MoW (R3) | PBEsol | mean atomic volume 15.8 Å³/atom
BaZnAgSnGe (Imm2) | PET-OMAD-S (machine-learned potential) | mean atomic volume 23.5 Å³/atom
Al4In2Sb3As3 (P3m1) | r2SCAN | mean atomic volume 27.8 Å³/atom
Y4Ge2BrCl3 (Cm) | rVV10 | mean atomic volume 27.3 Å³/atom
Sr4Se3S (Pm-3m) | OFR2 | mean atomic volume 29.1 Å³/atom
Sn3NiCa (I4mm) | r²SCAN+SOC | mean atomic volume 23.7 Å³/atom
Al2B3N5 (Imm2), at 9 GPa | PET-OMat-S+D3(BJ) (machine-learned potential) | mean atomic volume 7.3 Å³/atom
AgInGeSe4 (I-4), +1% uniaxial strain along [001] | PBEsol | mean atomic volume 25.5 Å³/atom
SnGeO2 (Pc) | r²SCAN+rVV10 | mean atomic volume 17.3 Å³/atom
Mo2HfSiC4 (P3m1) | TM | mean atomic volume 12.6 Å³/atom
CaMgRh2Ge2 (P-3m1) | AM05 | mean atomic volume 17.8 Å³/atom
InPtSc (P-62m) | PET-MAD-S 1.6 (machine-learned potential) | mean atomic volume 19.3 Å³/atom
Al3In3P5As (Cm) | PBEsol | mean atomic volume 23.2 Å³/atom
Al3NPAs (P3m1), +1% [1-100] uniaxial strain | r²SCAN+D4 | mean atomic volume 17.5 Å³/atom
MoWS3Se (Cm) | GFN1-xTB (tight binding) (remark: doubtful: it relaxed to a cell whose proportions differ from the given one's by over 8%) | mean atomic volume 17.6 Å³/atom
Zn7Se2S4Te (Cm) | r²SCAN+D3(BJ)-ATM | mean atomic volume 21.3 Å³/atom
RuMoVTa (P4mm), under biaxial strain of +1% in the (100) plane | PBEsol | mean atomic volume 15.0 Å³/atom
Nb2HfYGe2 (P4mm) | PBEsol | mean atomic volume 19.1 Å³/atom
AgTaO3 (R-3c) | CHGNet 0.3.0 (machine-learned potential) | mean atomic volume 12.5 Å³/atom [measured: AgTaO3 (R3c): volume 12.10 Å³/atom (diffraction)]
TaSe4 (P4/mcc) | PET-OMAD-S (machine-learned potential) | mean atomic volume 22.0 Å³/atom
CaS3 (calcium trisulfide) (Aea2), under biaxial strain of -2.25% in the (001) plane | PET-OMAD-S (machine-learned potential) | mean atomic volume 20.8 Å³/atom
rock-salt GaN (Fm-3m) | PET-MAD-S 1.6 (machine-learned potential) | mean atomic volume 9.4 Å³/atom [measured: GaN (P63mc): volume 11.52 Å³/atom (diffraction)]
Sr2CN2O (R-3m) | MS1 | mean atomic volume 17.2 Å³/atom
Ga2InTe2Se (Cm), under biaxial strain of +1.5% in the (001) plane | r²SCAN+rVV10 | mean atomic volume 31.2 Å³/atom